| crystal | symmetry | system | experimental value | method | remark | result |
|---|---|---|---|---|---|---|
| Ge5Si | P-3m1 | In substituting for Ge (site 3 of 5), 3.33% In | - | r²SCAN | - | cell length a 3.971 angstrom; lattice parameter c 19.80 angstrom; doped-site bond distance d_avg, averaged over the 4 nearest neighbours 2.579 angstrom; ΔV_atom/V_atom 1.187 % |
| ZrNbC2 | R-3m | - | - | r²SCAN | - | cell length a 3.241 angstrom; lattice parameter c 15.94 angstrom; D_calc 7.153 g/cm3; average nearest-neighbor distance 2.277 angstrom; smallest interatomic separation 2.259 angstrom |
| ordered InSe0.75S0.25 | P3m1, No. 156 | - | - | PBE+D3(BJ) | - | cell length a 4.001 angstrom; lattice parameter c 16.46 angstrom |
| AuNi | R-3m, No. 166 | - | - | PBE | - | cell length a 2.811 angstrom; lattice parameter c 12.87 angstrom; D_calc 14.46 g/cm3; average nearest-neighbor distance 2.690 angstrom; smallest interatomic separation 2.690 angstrom |
| In7AlAs6Sb2 | Pm | - | - | r²SCAN | - | cell length a 7.570 angstrom; cell parameter along the b axis 4.357 angstrom; lattice parameter c 14.48 angstrom |
| La2Sb | I4/mmm, No. 139 | +1.6% biaxial strain in the (001) plane | unstrained La2Sb (I4/mmm): a = 4.629, c = 18.098 Å (diffraction) | PBEsol | - | cell length a 4.646 angstrom; lattice parameter c 17.83 angstrom |
| HfTiIr2Si4 | Pm | - | - | r²SCAN | - | cell length a 4.681 angstrom; cell parameter along the b axis 3.878 angstrom; lattice parameter c 6.483 angstrom |
| InB2N3 | R-3c, No. 167 | - | - | rev-vdW-DF2 | - | cell length a 4.903 angstrom; lattice parameter c 19.17 angstrom; D_calc 4.456 g/cm3; average nearest-neighbor distance 1.568 angstrom; mean interlayer distance 3.195 angstrom |
| InScO3 | R32, No. 155 | - | - | PBE | - | cell length a 5.457 angstrom; lattice parameter c 14.65 angstrom |
| InGa4N5 | I-4 | C substituting for N (next to 4 Ga), 1 in 15 | - | r²SCAN | - | cell length a 7.306 angstrom; lattice parameter c 4.598 angstrom; doped-site bond distance d_avg, averaged over the 4 nearest neighbours 1.985 angstrom; ΔV_atom/V_atom 0.772 % |
| AlInCu2O4 | C2/m, No. 12 | biaxially strained by -0.5% in the ordered crystal's own (001) plane | - | PBEsol | - | cell length a 11.44 angstrom; cell parameter along the b axis 3.038 angstrom; lattice parameter c 5.439 angstrom |
| KCdSb | P4/nmm | Ge substituting for Sb, 1 in 8 | - | r²SCAN | - | cell length a 4.768 angstrom; lattice parameter c 8.347 angstrom; doped-site bond distance d_avg, averaged over the 4 nearest neighbours 2.808 angstrom; ΔV_atom/V_atom -1.682 % |
| Al7CuCa2 | Cmm2, No. 35 | Al-site Sn (Sn_Al) (site 5 of 5), 1-in-21 replacement | - | PBEsol | - | cell length a 5.901 angstrom; cell parameter along the b axis 5.908 angstrom; lattice parameter c 11.35 angstrom; doped-site bond distance d_avg, averaged over the 5 nearest neighbours 2.729 angstrom; ΔV_atom/V_atom 1.496 % |
| In3TlN4 | P3m1, No. 156 | N-site Si (Si_N) (site 2 of 4), Si doping level: 6.25% | - | PBEsol | - | cell length a 3.585 angstrom; lattice parameter c 11.84 angstrom; doped-site bond distance d_avg, averaged over the 4 nearest neighbours 2.467 angstrom; ΔV_atom/V_atom 3.264 % |
| zinc-blende CdO | - | Cd-site Mg (Mg_Cd), 1-in-16 replacement | - | PBEsol | - | cell length a 5.016 angstrom; doped-site bond distance d_avg, averaged over the 4 nearest neighbours 1.990 angstrom; ΔV_atom/V_atom -1.886 % |
| HfSiO4 | I-4m2, No. 119 | biaxially strained by +1% in the ordered crystal's own (001) plane | - | PBE | - | cell length a 5.888 angstrom; lattice parameter c 8.240 angstrom |
| ordered KBa1.5Sr1.5 | R3m, No. 160 | - | - | PBE | - | cell length a 7.074 angstrom; lattice parameter c 34.65 angstrom; D_calc 2.498 g/cm3; average nearest-neighbor distance 4.301 angstrom; smallest interatomic separation 4.291 angstrom |
| Ba2TaSnO6 | P4/mmm | - | - | PBEsol | - | cell length a 4.104 angstrom; lattice parameter c 16.52 angstrom |
| anhydrite (CaSO4) | - | Ca-site In (In_Ca), 1-in-8 replacement | - | r²SCAN | - | cell length a 7.006 angstrom; cell parameter along the b axis 6.245 angstrom; lattice parameter c 7.031 angstrom; doped-site bond distance d_avg, averaged over the 8 nearest neighbours 2.515 angstrom; ΔV_atom/V_atom 0.951 % |
| wurtzite CdS | - | S-site Sb (Sb_S), 1-in-18 replacement | - | PBEsol | - | cell length a 4.139 angstrom; lattice parameter c 6.809 angstrom; doped-site bond distance d_avg, averaged over the 4 nearest neighbours 2.728 angstrom; ΔV_atom/V_atom 1.775 % |
| In3AlNSb3 | R3m, No. 160 | N-site Si (Si_N), at a (0001) biaxial strain of +1.2% (ordered structure's axes), site fraction 1/4 | - | PBEsol | - | cell length a 8.587 angstrom; lattice parameter c 10.50 angstrom; average distance from the dopant atom to the nearest neighboring atom 2.505 angstrom; ΔV_atom/V_atom 1.816 % |
| ordered WS0.5Se1.5 | P3m1, No. 156 | S-site P (P_S), 1-in-4 replacement | - | r2SCAN+D3(BJ) | - | cell length a 3.277 angstrom; lattice parameter c 12.72 angstrom; doped-site bond distance d_avg, averaged over the 3 nearest neighbours 2.412 angstrom; ΔV_atom/V_atom -0.625 % |
| fluorite-type CoSi2 | Fm-3m | Au substituting for Co, 1 in 8 | - | PBEsol | - | cell length a 5.377 angstrom; doped-site bond distance d_avg, averaged over the 8 nearest neighbours 2.501 angstrom; ΔV_atom/V_atom 4.079 % |
| S-phase Al2CuMg | - | - | a = 4.012, b = 9.265, c = 7.124 Å (diffraction, on the paper's own axes) | PBEsol | - | cell length a 3.980 angstrom; cell parameter along the b axis 9.228 angstrom; lattice parameter c 7.047 angstrom; D_calc 3.639 g/cm3; average nearest-neighbor distance 2.520 angstrom; smallest interatomic separation 2.485 angstrom |
| Hg3S2Te | C2 | Se substituting for S, 1 in 8 | - | PBE+D3(BJ) | - | cell length a 7.693 angstrom; cell parameter along the b axis 4.239 angstrom; lattice parameter c 9.723 angstrom; doped-site bond distance d_avg, averaged over the 2 nearest neighbours 2.548 angstrom; ΔV_atom/V_atom 0.704 % |
| ordered TiSi0.75Ge0.25 | P2/m, No. 10 | - | - | PBE | - | cell length a 7.332 angstrom; cell parameter along the b axis 4.295 angstrom; lattice parameter c 8.452 angstrom |
| 4H-SiC | P6_3mc, No. 186 | Si-site Bi (Bi_Si) (site 2 of 2), 1-in-16 replacement | - | r²SCAN | - | cell length a 3.122 angstrom; lattice parameter c 10.23 angstrom; doped-site bond distance d_avg, averaged over the 4 nearest neighbours 2.167 angstrom; ΔV_atom/V_atom 4.522 % |
| GaAlAs2 | Cm | Ge substituting for As (site 4 of 4), under -0.8% of biaxial strain in the (100) plane ({0001} on the underlying hexagonal axes), 1 in 16 | - | PBEsol | - | cell length a 14.98 angstrom; cell parameter along the b axis 3.983 angstrom; lattice parameter c 6.884 angstrom; doped-site bond distance d_avg, averaged over the 4 nearest neighbours 2.445 angstrom; ΔV_atom/V_atom 0.478 % |
| ordered Sc0.5In0.5N | - | (11-20) slab, roughly 7 angstroms thick | - | PBEsol | - | cell length a 5.461 angstrom; cell parameter along the b axis 6.124 angstrom; average nearest-neighbor distance 2.055 angstrom; vertical distance between the top and bottom atoms 5.448 angstrom |
| SnSi3 | P-4m2 | Bi substituting for Sn, 25% Bi | - | r²SCAN | - | cell length a 4.049 angstrom; lattice parameter c 5.770 angstrom; doped-site bond distance d_avg, averaged over the 4 nearest neighbours 2.674 angstrom; ΔV_atom/V_atom 1.134 % |
| YScAl2N4 | C2 | Zr substituting for Sc (site 1 of 2), 1 in 4 | - | PBEsol | doubtful | cell length a 6.264 angstrom; cell parameter along the b axis 12.59 angstrom; ΔV_atom/V_atom 0.092 % |
| InCu2ScO4 | P-3m1, No. 164 | - | - | LDA | - | cell length a 3.222 angstrom; lattice parameter c 11.34 angstrom |